Compound; Space group; System; Functional; Calculated direct gap Eg,dir [eV]; measured
H2CdO2; P-3m1, no. 164; (0001) in-plane biaxial strain of -2.4%, no out-of-plane cell relaxation; DFT-LDA; 2.174; -
beryllium zinc sulfide (BeZnS2); P3m1, no. 156; (0001) in-plane biaxial strain of +3%, no out-of-plane cell relaxation; HSE06@PBE; 4.316; -
lead zinc selenide (PbZnSe2); P-4m2, no. 115; keeping the CdZnSe2 lattice; r2SCAN meta-GGA; 1.563; -
c-boron monoarsenide; -; +1.5% [111] uniaxial strain; HSE06@PBE; 3.834; unstrained BAs (zinc blende, F-43m): smallest direct gap = 4.12 eV (300 K, spectroscopic ellipsometry)
aluminium antimonide; F-43m, no. 216; +3% [001] uniaxial strain; SCAN; 1.658; unstrained AlSb (F-43m): smallest direct gap = 2.3 eV (300 K)
rock-salt magnesium monosulfide; Fm-3m, no. 225; [110]–[001] shear strain: +4.5%; HSE06@PBE; 4.705; -
zirconium platinum germanide (ZrPtGe); F-43m, no. 216; -; WC; 1.915; -
vacancy-ordered double perovskite rubidium hexachlorotitanate(IV); -; -; GW (G0W0@PBE); 4.814; -